DFT results

With revPBE+D3, we obtain for Ba2BiFeS5 [Pnma] an E_form of -1.29 eV per atom.
Calculations on orthorhombic palladium diselenide with GGA-PBE yield an E_form of -0.29 eV per atom.
With PBE+U, we obtain for zircon erbium orthovanadate an E_form of -3.20 eV per atom.
With rVV10, we obtain for C15 LaPt2 [Fd-3m] an E_form of -1.07 eV per atom.
Calculations on full-Heusler Ru2HfSn with HSE06 yield an E_form of -0.88 eV per atom.
Calculations on Mg2Cu [Fddd] with PBE0 yield an E_form of -0.11 eV per atom. As measured, Mg2Cu (Fddd) has a formation enthalpy of -26.4 kJ/mol (powder, solution calorimetry in liquid tin).
With RPBE, we obtain for CoP2 (cobalt diphosphide) [P21/c] an E_form of -0.48 eV per atom.
With LDA, we obtain for tetragonal Fe2B [I4/mcm] an E_form of -0.32 eV per atom. Experiment gives it a formation enthalpy of -71.13 kJ/mol (298 K).
Calculations on NaCl-type dysprosium arsenide with PBE+D3 yield an E_form of -1.58 eV per atom. In the lab, it shows a formation enthalpy of -78.1 kcal/mol (NaCl structure).
With LDA, we obtain for BiSeI (bismuth selenoiodide) [Pnma] an E_form of -0.41 eV per atom. In experiments on it, the formation enthalpy is -102.4 kJ/mol, or -0.3538 eV/atom (powder, 298 K, EMF with an ionic-liquid electrolyte).
With GGA-PBE, we obtain for Ca4GdO(BO3)3 [Cm] an E_form of -2.98 eV per atom.
Calculations on K2AgVS4 [Fddd] with GGA-PBEsol yield an E_form of -0.95 eV per atom.